First-principles data

DFT (PBEsol) gives ordered In0.75Al0.25P in I-42m, #121 (-0.8% isotropic strain within the (100) plane) a strain energy of 0.947 meV per atom and a mean in-plane normal stress in the tension-positive convention of -0.797 GPa. DFT (PBEsol) gives AsIrTe in Pmn2_1, #31 (-2% isotropic strain within the (100) plane) a frequency of the lowest Γ-point optical mode (negative values denote imaginary frequencies) of 96.83 1/cm. PET-OMat-S (machine-learned potential) predicts that Al3RhSn2Zr3 in P-62m, #189 has a K0 of 104 GPa. hybrid DFT (HSE06) predicts that ClCs4I4Tl in I4, #79 (under uniaxial strain of -1.6% in the [100] direction) has a frequency of the lowest Γ-point optical mode (negative values denote imaginary frequencies) of 24.57 1/cm. hybrid DFT (HSE06) predicts that F2IK in P6_3/mmc, #194 (-3% isotropic strain within the (10-10) plane) has a cell volume per atom of 25.9 Å³/atom. DFT (PBEsol) gives O4SnZr in I-4m2, #119 a cell volume per atom of 14.1 Å³/atom. SevenNet-l3i5 (machine-learned potential) gives Ir4N in Pm-3m (on the lattice of Co4N) (remark: without LO-TO splitting) a maximum zone-center phonon frequency (no LO-TO splitting) of 1027 1/cm. hybrid DFT (HSE06) gives IrLiSe2 in P-3m1, #164 a calculated bandgap of 1.68 eV. DFT (r2SCAN) predicts that AsI2Mg4P in P2/m, #10 has a K0 of 45 GPa. hybrid DFT (HSE06) predicts that Br4CaCl2Mn in C2, #5 has a largest local spin magnetic moment μ_spin of 3.492 μ_B. PET-OMAD-S (machine-learned potential) gives AlH3 in R-3c, #167 a cell volume per atom of 8.0 Å³/atom. Experimentally, AlH3 (Pnnm) has a volume of 9.52 Å³/atom (293 K, diffraction). hybrid DFT (HSE06) gives ordered Ta0.2Nb0.8N in P-6m2, #187 a frequency of the lowest Γ-point optical mode (negative values denote imaginary frequencies) of 105.6 1/cm.